Computed values

CHGNet 0.3.0+D3(BJ) (machine-learned potential) predicts that silver bismuth sulphide (space group R-3m) (+1.2% strain applied along the [11-20] axis) (remark: without LO-TO splitting) has a highest-frequency Γ mode without LO–TO splitting of 197 1/cm.
HSE06@PBE gives GeSn2N4 (space group P21/m) (-2% uniaxial strain along [001]) a theoretical E_gap of 1.87 eV.
DFT (PBE) gives FeNiO2 (space group Fd-3m) (remark: not the ground state) a formation energy from the elements of -0.68 eV/atom.
WC predicts that HgMn2O4 (space group C2/c) (remark: doubtful: it includes the strain energy of another functional's geometry) has a formation energy from the elements of -1.51 eV/atom.
DFT (PBE) gives a two-dimensional crystal of GST-124 (in-plane strain: -0.75%, biaxial) (remark: doubtful) an ionization potential of 4.53 eV.
PET-OMat-S (machine-learned potential) predicts that Ga2PCl (space group Pmn21) (remark: doubtful: it includes the strain energy of another functional's geometry) has a formation energy from the elements of -0.46 eV/atom.
r2SCAN meta-GGA gives Ga2PAs (space group P-4m2) (on the lattice of In2PAs) a theoretical E_gap of 0.00 eV. Measurements on unstrained Ga2PAs (alloy, F-43m) find a band gap of 2.0 eV (300 K).
DFT (PBEsol) predicts that BaMnSb2 (space group I4/mmm) (-1.5% strain applied along the [001] axis) has a largest local spin magnetic moment μ_spin of 3.605 μB, a strain energy per atom of 0.849 meV/atom and an applied uniaxial stress (σ > 0 for tension) of -0.652 GPa. When BaMnSb2 (I4/mmm) is measured, the ordered moment is 3.95 μB (for Mn, at 4 K, by neutron diffraction, on a single crystal).
DFT (PBEsol) gives CoPtNi2Si4 (space group Pm) (-2% strain applied along the [001] axis) a DOS near E_F (about ±0.2 eV) of 0.274 states/eV per atom, a strain energy per atom of 2.891 meV/atom and an applied uniaxial stress (σ > 0 for tension) of -3.607 GPa.
MS2 predicts that CsCl-type RbI (space group Pm-3m) has an elastic constant C44 of 5.25 GPa.
WC predicts that CoCu3 (space group R-3m) (-1.5% biaxial strain parallel to (11-20)) has a DOS near E_F (about ±0.2 eV) of 0.657 states/eV per atom, a ⟨v_F⟩ of 4.220 10⁵ m/s, a spin polarisation near the Fermi level of -48.49 % and a largest local spin magnetic moment μ_spin of 1.494 μB.
r2SCAN meta-GGA predicts that silver tantalate (space group Pm-3m) (-3% biaxial strain parallel to (001)) has an electron band mass of 0.35 m₀.